According to G0W0 with spin-orbit coupling, Ba3TeO6 (R-3) has a calculated E_g of 5.87 eV.

According to HSE06, delafossite CuRhO2 (R-3m) has a calculated E_g of 2.30 eV. Experimentally, it has a band gap of 1.9 eV (3-layer polytype, powder, absorption edge in diffuse reflectance).

At the GW (G0W0 from r2SCAN) level, Ba2Ta2O7 (Cmcm) shows a calculated E_g of 4.93 eV.

According to r2SCAN+D4, HgTiO3 (C2/m) has a calculated E_g of 2.25 eV.

At the HSE06 level, rhombohedral Hg2Sn3S8 (R-3m, #166) shows a calculated E_g of 1.48 eV.

According to PBEsol, orthorhombic TlAgTe (Pnma, #62) has a calculated E_g of 0.46 eV.

According to HSE06, SnB4O7 (P21212) has a calculated E_g of 4.92 eV.

At the rev-vdW-DF2 level, LaBiOS2 (P21/m) shows a calculated E_g of 0.82 eV. When LaBiOS2 (P4/nmm) is measured, the optical gap is 1.0 eV (from a Tauc plot that assumes a direct transition, at an unstated temperature, by diffuse reflectance, on a powder).

At the HSE06 level, Na2As2SeS3 (P1) shows a calculated E_g of 1.88 eV.

According to r2SCAN, hexagonal ScRh4Al6 (P-6m2, #187) has a calculated E_g of 0.00 eV.

At the HSE06 level, trigonal SbAsTe3 (P-3m1, #164) shows a calculated E_g of 0.50 eV.

At the HSE06 level, monoclinic TaI3F6 (C2, #5) shows a calculated E_g of 2.15 eV.

At the HSE06 level, monoclinic InTe (C2/m, #12) shows a calculated E_g of 1.37 eV. Experimentally, InTe (I4/mcm) has a band gap of 0.22 eV (polycrystal, optical absorption).

At the r2SCAN level, orthorhombic CsAu4 (Fmmm, #69) shows a calculated E_g of 0.00 eV.

At the r2SCAN level, PdCuAl2 (Fm-3m) shows a calculated E_g of 0.00 eV.

At the HSE06 level, half-Heusler TaIrSn shows a calculated E_g of 1.61 eV. When it is measured, the optical gap is 2.4 eV (diffuse reflectance).